Computed values

hexagonal C2 Sb1 V4 Zn1 [P-6m2] by PBEsol => average DOS within approximately ±0.2 eV of the Fermi level 0.795 states/eV per atom, Hill-averaged shear modulus GH 83.95 GPa, Young's modulus (Voigt–Reuss–Hill average) 215.4 GPa, C11 278.7 GPa, C12 108.4 GPa, C13 117.9 GPa
orthorhombic Al3 Ru2 Zn1 [Cmmm] by vdW-DF-C09 => average DOS within approximately ±0.2 eV of the Fermi level 0.356 states/eV per atom
tetragonal Si1 Sn1 Sr1 Zn2 [I4mm], on the lattice of SrZn2GaSi by WC => average DOS within approximately ±0.2 eV of the Fermi level 0.285 states/eV per atom
rhombohedral ordered PtSi0.75Ge0.25 [R3m] by SCAN (remark: doubtful) => average DOS within approximately ±0.2 eV of the Fermi level 0.173 states/eV per atom
tetragonal Ba4 Ge1 P1 [P4/mmm], +3.6% shear strain between [110] and [001] by r²SCAN => average DOS within approximately ±0.2 eV of the Fermi level 0.629 states/eV per atom, E_strained − E_unstrained 1.168 meV per atom, σ_shear 0.263 GPa
cubic Co1 Hf1 Ru1 Sc1 [F-43m] by LDA => average DOS within approximately ±0.2 eV of the Fermi level 0.437 states/eV per atom, mean Fermi velocity ⟨vF⟩ 4.029 10⁵ m/s
hexagonal Se1 V1 [P-6m2], on the lattice of TiSe by LDA => average DOS within approximately ±0.2 eV of the Fermi level 0.979 states/eV per atom, mean Fermi velocity ⟨vF⟩ 2.810 10⁵ m/s
ScRh2In [Fm-3m] by r²SCAN => average DOS within approximately ±0.2 eV of the Fermi level 0.219 states/eV per atom, mean Fermi velocity ⟨vF⟩ 4.824 10⁵ m/s
ScTiAl4 [F-43m] by PBEsol => average DOS within approximately ±0.2 eV of the Fermi level 0.489 states/eV per atom, Hill-averaged shear modulus GH 87.25 GPa, Young's modulus (Voigt–Reuss–Hill average) 204.7 GPa, C11 228.1 GPa, C12 42.30 GPa, C44 83.68 GPa
hexagonal Fe3 Pb1 Sn2 [P6/mmm] by PBEsol+SOC (remark: not the ground state) => average DOS within approximately ±0.2 eV of the Fermi level 0.814 states/eV per atom, maximum atom-resolved spin moment 1.954 μB, maximum absolute site-resolved orbital moment m_orb 0.067 μB
orthorhombic Ru1 Zr3 [Immm] by r2SCAN+SOC => average DOS within approximately ±0.2 eV of the Fermi level 0.923 states/eV per atom, mean Fermi velocity ⟨vF⟩ 3.381 10⁵ m/s
tetragonal Ag2 Ga1 Sn1 [P4/mmm] by r2SCAN+SOC => average DOS within approximately ±0.2 eV of the Fermi level 0.303 states/eV per atom, mean Fermi velocity ⟨vF⟩ 12.27 10⁵ m/s
TaRhCoCu [F-43m] by r2SCAN+rVV10 => average DOS within approximately ±0.2 eV of the Fermi level 0.265 states/eV per atom, mean Fermi velocity ⟨vF⟩ 4.171 10⁵ m/s
tetragonal Ba1 Mn2 Sb2 [I4/mmm], +2% uniaxial strain along [100] by MS-B86bl (remark: not the ground state) => average DOS within approximately ±0.2 eV of the Fermi level 0.727 states/eV per atom, spin polarization around the Fermi energy -35.93 %, maximum atom-resolved spin moment 3.764 μB; vs observed: unstrained Ba1 Mn2 Sb2 (tetragonal ThCr2Si2-type, I4/mmm): ordered moment = 3.83 μB (single crystal, for Mn, 6 K, single-crystal neutron diffraction)
orthorhombic Nb1 Si1 W1 [Fmmm] by HSE06 => average DOS within approximately ±0.2 eV of the Fermi level 0.562 states/eV per atom
cubic Ag1 Pd1 Ti2 [Fm-3m] by r²SCAN => average DOS within approximately ±0.2 eV of the Fermi level 0.977 states/eV per atom, mean Fermi velocity ⟨vF⟩ 3.165 10⁵ m/s, spin polarization around the Fermi energy 31.74 %, maximum atom-resolved spin moment 0.951 μB